DFT results

When GaAlN₂ (No. 156) ((0001)-plane biaxial strain: +1%) is calculated with PBEsol, the lattice constant a is 3.178 Å, the lattice constant c is 5.070 Å, the density is 4.672 g/cm³, the mean distance to the nearest neighbour is 1.916 Å, the shortest distance from Al to its first shell of neighbours is 1.901 Å and the longest distance from Al to its first shell of neighbours is 1.918 Å. When CsCl-type CoAl (under uniaxial strain of +2% in the [111] direction, other dimensions fixed) is calculated with PBE, the density of states within about 0.2 eV of the Fermi level is 0.466 states/eV per atom, the mean Fermi velocity is 2.999 10⁵ m/s, the energy relative to the unstrained cell is 4.928 meV/atom and the uniaxial stress, positive in tension is 6.735 GPa. We ran HSE06@PBE on Rb₂Se₃ (No. 36) (uniaxially strained by -2.25% along [010]) and found that its theoretical smallest direct gap is 1.383 eV. When Cu2ZrP2 (P-3m1) (+2.4% uniaxial strain along [0001], other dimensions held) is calculated with PBEsol+SOC, the density of states within about 0.2 eV of the Fermi level is 0.156 states/eV per atom. When ScAl2N3 (P63mc) is calculated with PBE, the theoretical band gap is 3.21 eV. We ran PBE on Na2CdGe (F-43m) and found that its formation energy is -0.10 eV per atom. When TaWCSi (No. 160) (+2% biaxial strain in (0001), no Poisson relaxation) is calculated with PBE, the density of states within about 0.2 eV of the Fermi level is 0.735 states/eV per atom, the mean Fermi velocity is 4.043 10⁵ m/s, the energy relative to the unstrained cell is 13.98 meV/atom and the mean in-plane stress, positive in tension is 8.167 GPa. When RuPd (No. 166) is calculated with SevenNet-0 (machine-learned potential), the energy relative to the P4/mmm structure is -11.02 meV/atom. We ran PBE on HfTaO₄ (No. 115) and found that its volume is 11.0 Å³ per atom. We ran MACE-MPA-0 (machine-learned potential) on Ba₂ZrTiO₆ (No. 25) ((010)-plane biaxial strain: -0.5%) and found that its energy relative to the unstrained cell is 0.553 meV/atom and its mean in-plane stress, positive in tension is -1.233 GPa. When orthorhombic tridymite (SiO2) (C2221) (+1.5% uniaxial strain along [010]) is calculated with PBEsol, the lattice constant a is 4.998 Å, the lattice constant b is 8.973 Å, the density is 2.146 g/cm³, the mean distance to the nearest neighbour is 1.614 Å, the shortest distance from Si to its first shell of neighbours is 1.609 Å and the longest distance from Si to its first shell of neighbours is 1.620 Å. Measurements on SiO2 (C2221) find a = 5.034, b = 8.755, c = 8.212 Å (diffraction, on the paper's own axes). Measurements on unstrained SiO2 (α-tridymite, C2221) find a density of 2.26 g/cm³ (natural mineral). We ran HSE06 on WV₂MoO₁₀ (No. 81) (uniaxially strained by -1% along [100]) and found that its largest spin moment on one atom is 1.018 μB.